Calculated properties

- ordered Ta$_{0.25}$Nb$_{0.75}$S$_2$ (space group P2/m, no. 10): r2SCAN energy of formation -1.09 eV/atom
- MnP-type FeAs (space group Pnma): PBEsol volume 13.2 Å³/atom; vs observed: volume = 13.81 Å³/atom (diffraction)